We ran WC on Cu3TeS3Cl (R3m) (+3% shear strain between [1-100] and [11-20]) and found that its hole mass (harmonic mean over directions) is 0.823 m_e.
When Ba (#194) is calculated with DFT-PBEsol, the lowest optical phonon at the zone centre (negative if imaginary) is 21.88 cm⁻¹.
We ran MS2 on SrSn3 (Pm-3m) (on the lattice of SrPb3) (remark: doubtful) and found that its density of states within about 0.2 eV of the Fermi level is 0.444 states/eV per atom and its mean Fermi velocity is 4.514 10⁵ m/s.
We ran PBEsol+D3(BJ) on wurtzite ZnS (P63mc) (-1.2% uniaxial strain along [11-20]) and found that its hole mass (harmonic mean over directions) is 0.450 m_e, its energy relative to the unstrained cell is 0.766 meV/atom and its uniaxial stress, positive in tension is -1.000 GPa. Experimentally, unstrained ZnS (P63mc) has a hole mass of 0.49 m_e (in the basal plane, top).